First-principles data

| compound | symmetry | system | method | remark | result | measured |
|---|---|---|---|---|---|---|
| tetragonal Pb3Zr2O7 (lead zirconium oxide) | I4/mmm, #139 | - | PBEsol | - | density ρ 8.495 g cm⁻³; nearest-neighbor distance averaged over all atoms 2.187 Å; unit cell dimension a 4.138 Å; c 20.92 Å; avg. NN distance at the O site (2 neighbors) 2.112 Å | - |
| h-BN | P63/mmc | -2.4% uniaxial strain along [11-20] | revPBE | doubtful | mh* (harmonic average over directions) 0.917 m₀ | - |
| ferroelectric LiTaO3 | R3c, #161 | (0001) in-plane biaxial strain of +2.25% | PBE | - | strain energy Es 7.266 meV atom⁻¹; half-trace of the in-plane stress tensor (compression negative) 4.531 GPa | - |
| tetragonal Zn6S5Se | P-4m2, #115 | uniaxial strain ε = +1.5% along [110] | PBEsol | - | average Poisson strain -0.558 % | - |
| LiHP2O6 | R32 | - | PBEsol | - | unit cell dimension a 4.446 Å; c 11.82 Å; density ρ 4.085 g cm⁻³; nearest-neighbor distance averaged over all atoms 1.643 Å | - |
| BiOI | - | sheet | PBE | - | ionisation energy 6.23 eV | - |
| orthorhombic PtSi | - | +1.5% strain along the [100] axis, no transverse cell relaxation | PBEsol | - | theoretical energy band gap 0.00 eV | unstrained PtSi (B31, Pnma): band gap = 0 eV (a metal, no gap) |
| monoclinic B6N5As | Cm, #8 | - | rev-vdW-DF2 | - | density of states within about 0.4 eV of the Fermi energy 0.118 states/eV per atom | - |
| CuPt-ordered InSb0.5As0.5 | - | - | PBEsol | - | density ρ 5.635 g cm⁻³; nearest-neighbor distance averaged over all atoms 2.686 Å; unit cell dimension a 4.460 Å; c 21.88 Å; minimum nearest-neighbour distance for In 2.636 Å | - |
| orthorhombic intermetallic NbMoRuCo | Pmmm, #47 | +2.4% biaxial strain parallel to (001), zero out-of-plane strain | PBE | - | theoretical energy band gap 0.00 eV | - |
| monoclinic AgInCl4 (silver indium chloride) | C2/m, #12 | - | PET-OMAD-S+D3(BJ) (machine-learned potential) | - | softest optical mode frequency at q = 0 (negative if unstable) 37.12 cm-1 | - |
| HgZnO2 | P3m1 | - | SCAN | doubtful: it includes the strain energy of another functional's geometry | heat of formation -0.87 eV per atom | - |
| orthorhombic LiCr3O8 (lithium chromium oxide) | Pnnm, #58 | - | PBEsol | not the ground state | electron effective mass m* 1.09 m₀ | - |
| BaCu2SnSe4 | Ama2 | -0.8% biaxial strain in the (100) plane | PBE | - | atomic volume 27.2 A^3/atom | unstrained BaCu2SnSe4 (Ama2): volume = 26.37 Å³/atom (298 K, diffraction) |
| monoclinic FeNiO2 (iron nickel oxide) | C2/m, #12 | uniaxial strain ε = -0.5% along [010] | PBEsol | - | maximum local spin moment 3.301 μ_B; strain energy Es 0.041 meV atom⁻¹; σ_uniaxial (tensile > 0) -0.620 GPa | - |
| orthorhombic TiW2TaSi4 (titanium tungsten tantalum silicide) | Pmm2, #25 | - | MS2 | - | density of states within about 0.2 eV of the Fermi energy 0.433 states/eV per atom | - |